Simulation summary

When PbS (Fm-3m) is measured, the volume is 25.91 Å³/atom (150 K, diffraction). galena (PbS) (space group Fm-3m) was studied in hybrid DFT (HSE06), where its volume per atom equals 26.5 Å3/atom.
ZnSe (space group Fm-3m) was studied in r2SCAN+D3(BJ), where its DOS near E_F (about ±0.4 eV) equals 0.286 states/eV per atom.
LaGaSe2 (space group Pmn21) was studied in DFT (r2SCAN), where its strong-absorption onset (α = 10 μm⁻¹) equals 2.196 eV, its R(589 nm) equals 39.40 %, its n(589 nm) equals 4.359, its extinction coefficient at 589 nm equals 0.237, its n(193 nm) equals 1.481 and its extinction coefficient at 193 nm equals 2.401.
Ba3PtPd8 (space group R-3m) was studied in DFT (PBEsol), where its volume per atom equals 19.6 Å3/atom.